Computed values

We ran Stillinger-Weber (force field) on ordered Cd$_{0.2}$Zn$_{0.8}$S [R3m] (uniaxially strained by +1% along [0001]) and found that its volume per atom is 21 Å³ per atom.

We ran DFT (PBEsol) on KSc$_2$CuO$_4$ [C2/m] (pressure: 2 GPa) and found that its volume per atom is 13 Å³ per atom.

We ran optB88-vdW on Y$_2$PbZrO$_6$ [R32] and found that its volume per atom is 15 Å³ per atom.

When In$_2$GaAlO$_6$ [P$\bar{6}$m2] (pressure: 9 GPa) is calculated with SevenNet-l3i5 (machine-learned potential), the volume per atom is 11 Å³ per atom.

When ZnTe (zinc telluride) [P6$_4$22] (+1.5% (0001) biaxial strain) is calculated with MACE-MPA-0 (machine-learned potential), the volume per atom is 27 Å³ per atom. In experiments on unstrained ZnTe (F-43m), the volume is 28.08 Å³/atom (diffraction).

We ran MACE-MPA-0 (machine-learned potential) on Mg5Zn3S8 [R3m] and found that its volume per atom is 17 Å³ per atom.

When TiVO$_4$ [P$\bar{4}$2$_1$m] (uniaxially strained by -1.5% along [110]) is calculated with SevenNet-l3i5 (machine-learned potential), the volume per atom is 10 Å³ per atom.

We ran DFT (PBEsol) on LuWAs3 [R-3c] (at 2 GPa) and found that its volume per atom is 20 Å³ per atom.

When TaNbO5 [I4mm] (at 2 GPa) is calculated with DFT (PBEsol), the volume per atom is 19 Å³ per atom.

When W4Mo3N7 [P-6m2] (-1.2% biaxial strain in the (11-20) plane) is calculated with CHGNet 0.3.0 (machine-learned potential), the volume per atom is 10 Å³ per atom.

When VMoN$_2$ [P6$_3$/mmc] (P$\bar{3}$m1-ordered, unlike-pair fraction 25%) is calculated with DFT (PBE), the volume per atom is 9 Å³ per atom.

We ran DFT (PBEsol) on Co$_2$PtNi$_2$ [R3m] (+3.6% (11$\bar{2}$0) biaxial strain) and found that its volume per atom is 12 Å³ per atom.